{"compound": "Hg1 Se1 Sn1 Te1", "space_group": "Pmm2", "system": "uniaxial strain ε = +3% along [010]", "method": "rSCAN", "mean atomic volume [Å3/atom]": 29.5}
{"compound": "Ag3 Bi2 K3", "space_group": "P-6m2", "method": "PBEsol", "mean atomic volume [Å3/atom]": 30.4}
{"compound": "BaSrZr2O6", "space_group": "Pmm2", "method": "PBE", "mean atomic volume [Å3/atom]": 14.9}
{"compound": "LiNO3", "space_group": "R-3c", "system": "+2.25% uniaxial strain along [11-20]", "method": "PBEsol", "mean atomic volume [Å3/atom]": 9.6}
{"compound": "MgO", "space_group": "Fm-3m", "system": "+2% biaxial strain in the (001) plane", "method": "CHGNet 0.3.0 (machine-learned potential)", "mean atomic volume [Å3/atom]": 9.9, "expt.": "unstrained MgO (Fm-3m): volume = 9.31 Å³/atom (296 K, diffraction)"}
{"compound": "ordered Mg0.5Zn0.5O", "space_group": "Pmma", "system": "+2% equibiaxial strain in (100)", "method": "MACE-MPA-0+D3(BJ) (machine-learned potential)", "mean atomic volume [Å3/atom]": 11.5}
{"compound": "Cd1 Cu2 O4 Sn1", "space_group": "C2/m", "system": "-2.4% equibiaxial strain in (100)", "method": "PBE+D3", "mean atomic volume [Å3/atom]": 14.0}
{"compound": "ZnO", "space_group": "P4/mmm", "method": "rev-vdW-DF2", "remark": "doubtful", "mean atomic volume [Å3/atom]": 14.4, "expt.": "ZnO (P63mc): volume = 11.90 Å³/atom (298 K, diffraction)"}